First-principles data

compound  space group  system  method  remark  result  observed
VCrP2Se8  C2  sheet, 2 layers  rVV10  -  density of states N(E) averaged over approximately EF ± 0.2 eV 0.399 states/eV per atom; spin polarization P close to the Fermi level 73.70 %; largest atomic spin magnetic moment 2.700 μ_B  -
AuPt3 (001) surface  C2/c, #15  d_slab = 4.6 Å  PW91  doubtful: it includes the strain energy of another functional's geometry  surface energy σ 1.12 J m-2  -
SSe3TaW  P3m1, #156  Fe_W center, 1 out of 4  optB88-vdW  doubtful: it includes the strain energy of another functional's geometry  energy of substitution 1.96 eV  -
phosphorus (P)  -  2D sheet  HSE06@PBE  -  ionization potential (IP) 6.63 eV  -
Hf2O8SiSn  Pmmm, #47  Bi_Hf center (site 2 of 2), 1 out of 6  HSE06  doubtful  net μ_spin per cell 0.000 μ_B; largest atomic spin magnetic moment 0.000 μ_B  -
AsGa3Sb2  P3m1, #156  Te_Sb center (site 1 of 2), 1 out of 8  RPBE  doubtful: it includes the strain energy of another functional's geometry  energy of substitution 0.05 eV  -
orthorhombic cesium lead tribromide  -  -  HSE06@PBE  -  calculated band gap 3.62 eV  -
SnZnSe2  R3m  sheet, 1 layer  LDA  -  electron effective mass 0.41 mₑ  -
AsMnSbTi (11-20) surface  P3m1, #156  d_slab = 7.5 Å  PBEsol  -  net magnetization 0.99 μB/atom  -
alpha-MgH2  P42/mnm  (001) surface, 6.0 Å film  r2SCAN  -  electron affinity χ 1.79 eV  -
HgSe2Zn (11-20) surface  P3m1, #156  d_slab = 4.1 Å  PBEsol  -  ionization potential (IP) 5.81 eV  -
SZO (SrZrO3)  Pnma, #62  -  SevenNet-l3i5 (machine-learned potential)  -  mean atomic volume 14.3 Å^3/atom  volume = 13.79 Å³/atom (diffraction)
Al2NP  R3m  -  r2SCAN  doubtful: it includes the strain energy of another functional's geometry  enthalpy of formation -0.83 eV per atom  -
zirconium mononitride (ZrN)  -  slab cut parallel to the (10-10) plane, t ≈ 8 Å, outermost Zr atoms replaced with Nb  PBE  -  WF 3.44 eV  -
AgCNaO3  P63/mmc, #194  -  PBE  -  calculated band gap 0.94 eV  -
Co3NiSi8  Pm-3m  neutral Si vacancy, 24-atom cell, from the pure elements  WC  doubtful: it includes the strain energy of another functional's geometry  formation enthalpy 2.58 eV  -
Al2Ga3NP4  R3m, #160  S_P center (site 3 of 4), dopant: S, 6.25%  LDA  -  calculated energy gap between occupied and unoccupied states 0.000 eV  -
silver chromium diselenide (AgCrSe2)  R3m, #160  (11-20) surface plane, d_slab = 5.6 Å  PBE  -  WF 5.03 eV  -
MoSe3TeW  C2/m, #12  -  SevenNet-l3i5+D3(BJ) (machine-learned potential)  without LO-TO splitting  maximum zone-center phonon frequency (no LO-TO splitting) 320 cm⁻¹  -
SSe5Sn3  Cm, #8  2D sheet, 4L  r2SCAN+D3(BJ)  -  cleavage energy Ecl 0.31 J m-2  -
AsGaNiPd  Pmn21, #31  -  MACE-MPA-0 (machine-learned potential)  -  mean atomic volume 15.3 Å^3/atom  -
polar orthorhombic zirconium dioxide (100) surface  -  d_slab = 10.5 Å  PBE0@PBE  -  electron affinity χ 2.72 eV  ZrO2 (phase not stated): electron affinity = 2.4 eV
MoRu (11-20) surface  P-6m2, #187  d_slab = 8.2 Å  PET-MAD-S 1.6 (machine-learned potential)  -  surface energy σ 2.84 J m-2  -
h-BN-type magnesia (10-10) surface  -  d_slab = 15.1 Å  RPBE  -  electron affinity χ 1.89 eV  MgO (Fm-3m): electron affinity = 1 eV
tetragonal zircon BVO (110) surface  I41/amd, #141  d_slab = 10.3 Å  r2SCAN  -  electron affinity χ 5.12 eV  -
GeO4Pb  Pmn21, #31  -  MACE-MPA-0 (machine-learned potential)  -  θD from elastic constants 433.0 K  -
2H-ScCuO2  P63/mmc  (11-20) surface, 8.1 Å film  HSE06  -  calculated minimum direct energy gap 3.397 eV  bulk ScCuO2 (3-layer polytype, R-3m): optical gap = 3.88 eV (powder, UV-vis absorption spectra)
Ge4SSnTe4 (11-20) surface  R3m, #160  d_slab = 6.3 Å  HSE06  -  calculated band gap 0.76 eV  -
CoNiSi4  Pmmn  -  LDA  -  density of states N(E) averaged over approximately EF ± 0.4 eV 0.198 states/eV per atom  -
TiSnO4  -  (010) film, about 10 Å thick ({110} on the underlying tetragonal axes), with S for the outermost O  RPBE+U  -  density of states N(E) averaged over approximately EF ± 0.2 eV 0.116 states/eV per atom  -
GeSc2Te4 (100) surface  I-4m2, #119  d_slab = 5.9 Å  PBE  -  electron affinity χ 4.20 eV  -
CdMgO4Zn2  P3m1, #156  -  MACE-MPA-0 (machine-learned potential)  -  enthalpy of formation -1.73 eV per atom  -